Compound; Space group; System; Functional; Remark; Result; expt.
PtIr2; P-3m1, No. 164; -; PET-OMAD-S (machine-learned potential); -; "polycrystalline shear modulus in the Voigt-Reuss-Hill approximation 170.2 GPa; isotropic Young's modulus in the Voigt–Reuss–Hill (VRH) scheme 433.3 GPa; stiffness matrix element C11 579.4 GPa; stiffness matrix element C12 208.4 GPa; stiffness matrix element C13 176.9 GPa; stiffness matrix element C33 580.5 GPa"; -
MgY2Sc; P4/mmm, No. 123; -; r²SCAN; -; "near-Fermi-level density of states (DOS, window half-width ≈ 0.2 eV) 1.536 states/eV per atom; average Fermi velocity 1.663 10⁵ m/s; direction-averaged ωp 2.625 eV; in-plane Drude plasma frequency 2.833 eV; Drude plasma frequency for light polarized along c 2.148 eV; bulk resistivity × MFP, directional mean 15.63 10⁻¹⁶ Ω m²"; -
BaAg2S2; P-3m1, No. 164; -; TASK; -; calculated Eg^dir 2.121 eV; -
TiZr3SSe7; P3m1; -; rVV10; doubtful: the gap is so narrow that the bands may be crossed or inverted; calculated band-gap energy 0.1 eV; -
Rb2GeF4Br2; I4/mmm; +0.75% biaxial strain in the (100) plane; r²SCAN; -; "lowest optical phonon frequency at Γ (imaginary shown as negative) 33.31 cm^-1; mean electronic dielectric constant ε∞ 2.248; orientationally averaged refractive index in the long-wavelength limit 1.500"; -
ordered Mg0.2Cd0.4Zn0.4O; Imm2, No. 44; -; r²SCAN; without LO-TO splitting; highest-frequency Γ mode without LO–TO splitting 582 cm^-1; -
Li5AgCu4; Cmmm, No. 65; -; r²SCAN; -; maximum distance from Cu to its first-shell neighbors 2.643 Å; -
KLiSO4; F-43m, No. 216; -; r²SCAN; -; CBM effective mass 0.64 m₀; -
Ba2PtCuSb2; Amm2, No. 38; -; GGA-PBEsol; -; calculated band-gap energy 0.0 eV; -
ordered Cd0.75Zn0.25S0.25Te0.75; P3m1, No. 156; -; PET-OMat-S+D3(BJ) (machine-learned potential); -; lowest optical phonon frequency at Γ (imaginary shown as negative) 19.98 cm^-1; -
TaNb2W3; P4/mmm, No. 123; -; optB88-vdW; -; formation energy per atom -0.1 eV per atom; -
Sc4TiO8; C2/m; -; optB86b-vdW; -; calculated band-gap energy 2.8 eV; -
Sr2Ag2MgO2Se2; I4/mmm, No. 139; -; AK13; -; CBM effective mass 0.38 m₀; -
CaSnSeTe; Pmm2, No. 25; with the lattice vectors of SrSnSeTe; HSEsol; -; calculated Eg^dir 0.951 eV; -
MnSiAl; P4_2/mmc, No. 131; -; HSE06; doubtful; B0 32 GPa; -
Sb3Al2AsN2P2; Cm; on the lattice of In3Al2AsN2P2; HISS+SOC; -; calculated band-gap energy 0.0 eV; -
Zr3SSe5; P3m1; at 2 GPa; GFN1-xTB (tight binding); "doubtful: it relaxed to a cell whose proportions differ from the given one's by over 8%; without LO-TO splitting"; highest-frequency Γ mode without LO–TO splitting 263 cm^-1; -
Rh2O3(II)-type In2O3; -; ε_biax = -3% in the (010) plane; PBE0-1/3; without LO-TO splitting; highest-frequency Γ mode without LO–TO splitting 677 cm^-1; In2O3 (Ia-3): highest zone-centre phonon = 636 cm⁻¹ (at 10 K, by Raman spectroscopy, on a single crystal)
In2Sb2Te5Se; Pm; -; PET-MAD-S 1.6 (machine-learned potential); doubtful: it includes the strain energy of another functional's geometry; formation energy per atom -0.3 eV per atom; -
MgGeTe2; R-3m, No. 166; -; optB88-vdW; -; CBM effective mass 0.19 m₀; -
pyrite-type MgSe2; Pa-3, No. 205; -; HSE06; -; calculated Eg^dir 2.891 eV; -
LaPt4Al3; R-3m, No. 166; +2.25% equibiaxial strain in (11-20), other strain components zero; r²SCAN; -; "near-Fermi-level density of states (DOS, window half-width ≈ 0.2 eV) 0.253 states/eV per atom; ΔE vs. the undeformed cell 16.27 meV atom⁻¹; mean biaxial stress (tension positive) 6.183 GPa"; -
MgWS4; P2/c, No. 13; -; HSE06; -; "calculated Eg^dir 0.464 eV; harmonic mean of the directional hole effective masses 0.489 m₀"; -
La3Hf2ScGa6; Cmmm; -; r²SCAN; -; mean interatomic distance between hafnium and its 8 nearest neighbouring atoms 2.883 Å; -